{"formula": "orthorhombic tridymite (SiO2)", "sg": "C222_1", "case": "(110)-oriented surface, film thickness 13.0 Å", "experimental value": "bulk SiO2 (P42/mnm): optical gap = 8.75 eV (single crystal, 290 K, optical absorption threshold)", "xc": "HSE06@PBE", "theoretical minimum vertical band gap [eV]": 3.937}
{"formula": "δ-AuSn", "case": "(11-20)-oriented surface, film thickness 4.3 Å", "xc": "DFT (PBE)", "electronic DOS in a window of about ±0.4 eV centered on the Fermi energy [states/eV per atom]": 0.444}
{"formula": "Sn3S2Te3Se", "case": "two-dimensional crystal", "xc": "SCAN", "remark": "doubtful", "EA [eV]": 5.36}
{"formula": "MgCo2O4", "sg": "Fd-3m", "case": "neutral O vacancy, 28-atom cell", "xc": "HSE06 hybrid DFT", "theoretical largest energy gap near the Fermi level [eV]": 2.727, "theoretical occupied-unoccupied gap [eV]": 2.727}
{"formula": "tetragonal Zr3Ga2", "sg": "P4/mbm", "case": "(100)-oriented surface, film thickness 7.3 Å", "xc": "PET-MAD-S 1.6 (machine-learned potential)", "surface energy per unit area [J/m²]": 2.10}
{"formula": "orthorhombic Mg6SiSn2", "sg": "Immm", "case": "(001)-oriented surface, film thickness 21.0 Å", "xc": "DFT-LDA", "remark": "doubtful: it includes the strain energy of another functional's geometry", "surface energy per unit area [J/m²]": 0.74}
{"formula": "monoclinic Ge2BiSbTe5", "sg": "Cm", "case": "(010)-oriented surface, film thickness 12.3 Å", "xc": "DFT (PBEsol)", "EA [eV]": 4.08}
{"formula": "orthorhombic PtNiAl2", "sg": "Pmmm", "xc": "r2SCAN meta-GGA", "theoretical band gap [eV]": 0.00}
{"formula": "ScInO3", "sg": "R-3", "case": "(0001) surface, 9.6 Å film", "xc": "DFT-LDA", "EA [eV]": 3.77}
{"formula": "monoclinic ordered Hf0.8Zr0.2S2", "sg": "C2/m", "case": "two-dimensional crystal, 2-layer-thick film", "xc": "SevenNet-0+D3(BJ) (machine-learned potential)", "cleavage energy Ecl [J/m²]": 0.44}
{"formula": "monoclinic Ti2Mo5", "sg": "C2/m", "xc": "DFT (PBEsol)", "shortest interatomic contact [Å]": 2.672}
{"formula": "C", "sg": "R-3", "case": "(10-11) surface, 10.3 Å film, hydrogen-capped", "experimental value": "bulk C (diamond, Fd-3m): band gap = 5.48 eV (298 K)", "xc": "DFT (PBEsol)", "theoretical band gap [eV]": 2.94}
{"formula": "rhombohedral ordered Cd0.5Mg0.5O", "sg": "R-3m", "case": "(10-10)-oriented surface, film thickness 4.5 Å", "xc": "r2SCAN meta-GGA", "remark": "doubtful: the gap is so narrow that the bands may be crossed or inverted", "theoretical minimum vertical band gap [eV]": 0.039}
{"formula": "orthorhombic GaAs", "sg": "Cmc2_1", "case": "point defect Ge_Ga, +1% (10-10) epitaxial strain, dopant fraction 1/16", "xc": "DFT (PBEsol)", "a [Å]": 4.028, "b-axis lattice constant [Å]": 6.900, "unit cell dimension c [Å]": 6.640, "average of the 4 shortest interatomic distances from the doping site [Å]": 2.504, "relative change in volume per atom [%]": 0.452}
{"formula": "tetragonal WTeMo2O12", "sg": "P4", "xc": "DFT (PBEsol)", "V/N [A^3/atom]": 13.2}
{"formula": "tetragonal ordered NaZnAs0.5Sb0.5", "sg": "P4mm", "case": "neutral point defect Na_i, 24-atom supercell", "xc": "DFT (PBEsol)", "electronic DOS in a window of about ±0.4 eV centered on the Fermi energy [states/eV per atom]": 0.132}